Li₃Ni₄ZnO₈ (space group R3̄m) / PBE+U / a-axis length: 5.858 Å / lattice parameter c: 14.46 Å
Tl₃CeF₆ (space group Fm3̄m), at 1.5 GPa / DFT (PBEsol) / a-axis length: 9.524 Å / density: 6.668 g/cm3 / average nearest-neighbour interatomic distance: 2.477 Å / minimum first-shell distance around Ce: 2.211 Å / distance from Ce to its farthest first-shell neighbor: 2.211 Å / ΔV/V: -4.154 %
Fe₃Co₂Ni₇ (space group P4̄m2) / r2SCAN meta-GGA / volume: 10.9 Å^3/atom
PtSe₂, two-dimensional crystal / PET-MAD-S 1.6 (machine-learned potential) / frequency of the lowest Γ-point optical mode (negative values denote imaginary frequencies): 162.3 1/cm
CoNi (space group Imma) / DFT (PBEsol) / D(E) averaged from about 0.4 eV below to about 0.4 eV above EF: 1.187 states/eV per atom / spin polarisation in the vicinity of the Fermi level: -67.83 % / maximum local spin moment: 1.634 Bohr magnetons / relative energy vs. R3̄m ordering: -0.512 meV atom⁻¹; vs measured: CoNi (Fm-3m): ordered moment = 1.8 μB (for Co, neutron diffraction)
Hf₃TiCN₃ (space group I4mm) / DFT-LDA / D(E) averaged from about 0.2 eV below to about 0.2 eV above EF: 0.306 states/eV per atom
FeNi₄ (space group C2/m), ε_[100] = +1.6%, uniaxial / EAM (force field) / volume: 10.7 Å^3/atom
InNbO₄ (space group Cmmm) / DFT-LDA / calculated Eg: 1.99 eV
CoSi₂ (space group Fm3̄m), cell parameters taken from RuSi₂ / DFT (PBE) / calculated Eg: 0.00 eV
wurtzite GaAs (space group P6₃mc), ε_[0001] = +3.6%, uniaxial / GW (G0W0@PBE) / calculated smallest valence-to-conduction band gap at the same k-point: 0.547 eV; vs measured: unstrained GaAs (F-43m): band gap = 1.42 eV (298 K, direct)
y-Y₂Si₂O₇ / DFT (PBEsol) / volume: 12.7 Å^3/atom; vs measured: volume = 12.79 Å³/atom (diffraction)
LaPb₂TaO₆ (space group R3) / DFT (PBEsol) / calculated Eg: 2.37 eV
ErCr₆In₆ (space group Cmmm) / DFT (PBE) / a-axis length: 5.828 Å / b-axis lattice constant: 9.207 Å / lattice parameter c: 9.478 Å
WMo3C4 (space group P63/mmc), -2.4% biaxial strain in the (0001) plane / r2SCAN meta-GGA / D(E) averaged from about 0.4 eV below to about 0.4 eV above EF: 0.295 states/eV per atom / strain-induced change in total energy: 27.03 meV atom⁻¹ / mean in-plane stress (negative in compression): -18.08 GPa
YScSb4 (space group Amm2) / DFT (PBE) / volume: 26.1 Å^3/atom
Cs₄BiNbI₁₂ (space group R3̄m) / HSE06@PBE / calculated smallest valence-to-conduction band gap at the same k-point: 1.396 eV
SnSiC2 (space group P63mc) / PBE+D3 / formation energy per atom: 0.47 eV/atom
Co2Ni2GeSi3 (space group Pm) / GFN1-xTB (tight binding) / frequency of the lowest Γ-point optical mode (negative values denote imaginary frequencies): 100.0 1/cm
Al₂MoO₆ (space group P3̄1m) / PET-OMat-S (machine-learned potential) / GH: 159.1 GPa / Young's modulus (Voigt–Reuss–Hill average): 386.9 GPa / C11: 418.9 GPa / C12: 130.1 GPa / C13: 139.8 GPa / C33: 386.3 GPa
WMn₃O₈ (space group C2/m) / PET-OMat-S (machine-learned potential) / volume: 11.2 Å^3/atom
ordered Ta₀.₈Nb₀.₂C (space group R3̄m), -3% strain along [0001], no Poisson relaxation / SevenNet-0 (machine-learned potential) / strain-induced change in total energy: 13.92 meV atom⁻¹ / longitudinal stress in uniaxial tension (+) or compression (−): -13.39 GPa
AlB₅N₄P₂ (space group Cm) / rev-vdW-DF2 (remark: doubtful) / orientationally averaged effective hole mass (harmonic average): 0.452 mₑ
Ga₂BP₃ (space group Imm2), +3% biaxial (001) strain at constant perpendicular cell length / PBEsol+D3(BJ) / conduction-band effective mass: 0.33 mₑ
ordered W₀.₇₅Mo₀.₂₅ (space group R3̄m), -1% (0001) biaxial strain / MACE-MPA-0 (machine-learned potential) / volume: 15.8 Å^3/atom
NaSrP (space group P6̄2m), +0.5% (0001) biaxial strain / PET-MAD-S 1.6 (machine-learned potential) / frequency of the lowest Γ-point optical mode (negative values denote imaginary frequencies): 88.82 1/cm
HfPdSi₄ (space group Amm2), at 4 GPa / DFT (PBE) / D(E) averaged from about 0.2 eV below to about 0.2 eV above EF: 0.450 states/eV per atom
LaMnCo (space group Imma) / LDA (VWN) / magnetization M: 1.02 Bohr magnetons per atom
ordered Ga₀.₅Al₀.₅As₀.₅Sb₀.₅ (space group R3m) / MACE-MPA-0 (machine-learned potential) / GH: 27.96 GPa / Young's modulus (Voigt–Reuss–Hill average): 72.02 GPa / C11: 101.1 GPa / C12: 38.54 GPa / C13: 30.03 GPa / C33: 109.2 GPa
Ta₄C₃N (space group Pm3̄m) / DFT (PBE) / volume: 11.1 Å^3/atom
CoCu (space group P3m1), -1.5% (0001) biaxial strain / r2SCAN meta-GGA / calculated Eg: 0.00 eV
GaB₅N₃P₃ (space group Amm2), at 1.5 GPa / PBE+D3(BJ) / a-axis length: 6.418 Å / b-axis lattice constant: 8.956 Å / lattice parameter c: 5.180 Å / density: 2.886 g/cm3 / average nearest-neighbour interatomic distance: 1.614 Å / minimum first-shell distance around P: 1.753 Å
ordered Hf₁.₅Zr₀.₅N (space group Amm2) / DFT (PBE) / D(E) averaged from about 0.2 eV below to about 0.2 eV above EF: 0.430 states/eV per atom